{"formula": "V4FeGe3", "sg": "I4/mcm", "xc": "r2SCAN meta-GGA", "atomic volume [Å³ per atom]": 13.4}
{"formula": "Ir8Te9S3", "sg": "P1", "xc": "DFT (PBEsol)", "density [g/cm3]": 11.15, "average nearest-neighbor distance [Å]": 2.509, "lattice parameter a [Å]": 6.607, "length of lattice vector b [Å]": 6.674, "c [Å]": 9.401, "average distance between S and its 4 nearest neighbours [Å]": 2.521}
{"formula": "Ba9In4", "sg": "P-1", "xc": "r2SCAN meta-GGA", "lattice parameter a [Å]": 5.986, "length of lattice vector b [Å]": 10.42, "c [Å]": 10.42}
{"formula": "HfTiTaPd", "sg": "P4mm", "xc": "MACE-MPA-0 (machine-learned potential)", "formation energy per atom [eV atom⁻¹]": -0.34}
{"formula": "InZnBr3", "sg": "P1", "case": "Au substituting for Zn (site 1 of 2), 1 in 6", "xc": "HSE06 hybrid DFT", "remark": "doubtful: it includes the strain energy of another functional's geometry", "substitution energy [eV]": 2.91}
{"formula": "In6Al7", "sg": "R-3m", "xc": "PET-MAD-S 1.6 (machine-learned potential)", "C44 [GPa]": 7.13, "ν (Hill average)": 0.417, "speed of sound (longitudinal, polycrystalline) [km s⁻¹]": 3.599, "polycrystalline shear wave velocity [km s⁻¹]": 1.358, "ΘD (elastic) [K]": 167.2}
{"formula": "Ir2As2TeSe", "sg": "P21", "xc": "MACE-MPA-0 (machine-learned potential)", "formation energy per atom [eV atom⁻¹]": -0.45}
{"formula": "V3Ir5", "sg": "Amm2", "xc": "PET-OMat-S (machine-learned potential)", "Hill-averaged shear modulus GH [GPa]": 143.6, "E_VRH [GPa]": 368.0, "ν (Hill average)": 0.282, "speed of sound (longitudinal, polycrystalline) [km s⁻¹]": 5.350, "polycrystalline shear wave velocity [km s⁻¹]": 2.949, "ΘD (elastic) [K]": 405.9}
{"formula": "Au7Ag5", "sg": "C2/m", "case": "silver-site zinc (Zn(Ag)) (next to 5 Ag and 7 Au), 1-in-15 replacement", "xc": "DFT (PBEsol)", "substitution energy [eV]": -0.22}
{"formula": "Ni3PdCu8Si4", "sg": "Immm", "xc": "r2SCAN meta-GGA", "density [g/cm3]": 8.133, "average nearest-neighbor distance [Å]": 2.414, "lattice parameter a [Å]": 4.920, "length of lattice vector b [Å]": 7.620, "c [Å]": 9.839, "average distance between Ni and its 12 nearest neighbours [Å]": 2.525}
{"formula": "V5Ru2", "sg": "C2/m", "xc": "PET-MAD-S 1.6 (machine-learned potential)", "formation energy per atom [eV atom⁻¹]": -0.34}
{"formula": "VMo2TaS8", "sg": "Imm2", "case": "neutral tantalum-on-molybdenum antisite (Ta(Mo)), 24 atoms per supercell", "xc": "HISS", "total spin magnetic moment of the cell [μB]": 4.793, "highest spin magnetic moment among all atomic sites [μB]": 1.607}
{"formula": "Li2BaSiSTe2Se", "sg": "Cm", "xc": "r2SCAN meta-GGA", "effective mass of electrons [m₀]": 0.40}
{"formula": "Ni3O8", "sg": "R-3", "case": "N substituting for O (4-fold site), 1 in 24", "xc": "PBEsol+DMFT", "remark": "not the ground state", "maximum dynamically screened moment of a d shell in the paramagnetic state [μB]": 1.627, "largest unscreened (instantaneous) d-shell local moment [μB]": 1.770}
{"formula": "zinc carbodiimide (ZnCN2)", "sg": "R-3m", "xc": "PET-MAD-S 1.6+D3(BJ) (machine-learned potential)", "atomic volume [Å³ per atom]": 10.4, "experimental value": "ZnCN2 (I-42d): volume = 13.16 Å³/atom (293 K, diffraction)"}
{"formula": "Ru2CoAl3", "sg": "P4/mmm", "case": "(101) surface, 5.6 Å film", "xc": "DFT (PBEsol)", "average nearest-neighbor distance [Å]": 2.468, "slab thickness between the outermost nuclei [Å]": 4.522, "shortest interatomic distance [Å]": 2.402}
{"formula": "La2AuGa7", "sg": "P-4m2", "case": "neutral gallium-on-lanthanum antisite (Ga(La)), 30 atoms per supercell", "xc": "r2SCAN meta-GGA", "mean outward NN displacement Δr around the defect [Å]": -0.014, "largest displacement of a host atom [Å]": 0.069}
{"formula": "VGeO4(110)", "sg": "I41md", "case": "film 4.4 angstroms in thickness", "xc": "r2SCAN meta-GGA", "highest spin magnetic moment among all atomic sites [μB]": 0.994}
{"formula": "Si3As4", "sg": "P-43m", "case": "arsenic-site tin (Sn(As)), 1-in-16 replacement", "xc": "DFT-LDA", "remark": "doubtful: it includes the strain energy of another functional's geometry", "substitution energy [eV]": 0.88}
{"formula": "Zr2NbRh(110)", "sg": "P4/mmm", "case": "film 11.6 angstroms in thickness", "xc": "r2SCAN+SOC", "work function Φ [eV]": 3.98}
{"formula": "HfZr5O6", "sg": "P-62m", "xc": "HSE06 hybrid DFT", "atomic volume [Å³ per atom]": 12.7}
{"formula": "Ta2WC3(001)", "sg": "I4/mmm", "case": "film 13.2 angstroms in thickness", "xc": "r2SCAN+rVV10+SOC", "work function Φ [eV]": 3.90}
{"formula": "Mg8Pd2Sn3", "sg": "Cmmm", "case": "neutral vacancy on the magnesium sublattice (V(Mg)) (7-fold site), 26 atoms per supercell, pure elements as reference", "xc": "DFT (PBEsol)", "E_form [eV]": 1.26}
{"formula": "Ti17CuAg9", "sg": "I4mm", "xc": "r2SCAN meta-GGA", "lattice parameter a [Å]": 8.678, "c [Å]": 12.10}
{"formula": "Ga3Al5P8", "sg": "R3m", "xc": "HSE06 hybrid DFT", "computed maximum gap around the Fermi energy [eV]": 2.239, "computed E_gap (HOMO-LUMO) [eV]": 2.239}
{"formula": "BaMg2AgGe", "sg": "I4mm", "xc": "r2SCAN meta-GGA", "electronic DOS in a window of about ±0.4 eV centered on the Fermi energy [states/eV per atom]": 0.418}
{"formula": "ScRh6Ga5", "sg": "C2/m", "case": "neutral vacancy on the rhodium sublattice (V(Rh)) (next to 7 Ga, 6 Rh and 1 Sc), 36 atoms per supercell", "xc": "DFT (PBEsol)", "electronic DOS in a window of about ±0.4 eV centered on the Fermi energy [states/eV per atom]": 0.326}
{"formula": "ilmenite cadmium metastannate", "case": "tin-site silicon (Si(Sn)), 1-in-8 replacement", "xc": "r2SCAN meta-GGA", "substitution energy [eV]": -2.37}
{"formula": "KCdCO3F", "sg": "P-6c2", "case": "neutral Cd vacancy, 42-atom cell, from the pure elements", "xc": "HSE06 hybrid DFT", "remark": "doubtful: it includes the strain energy of another functional's geometry", "E_form [eV]": 6.51}
{"formula": "Ba3RuCu2O9", "sg": "P-3m1", "case": "neutral Ba vacancy (site 1 of 2), 30-atom cell, from the pure elements", "xc": "r2SCAN meta-GGA", "E_form [eV]": 9.22}
{"formula": "3R-LaCuO2", "case": "copper-site phosphorus (P(Cu)), 1-in-8 replacement", "xc": "HSE06 hybrid DFT", "substitution energy [eV]": 0.10}
{"formula": "La2Pt4SnSi3", "sg": "C222", "case": "silicon-site germanium (Ge(Si)) (5-fold site), 1-in-9 replacement", "xc": "DFT (PBEsol)", "substitution energy [eV]": 0.38}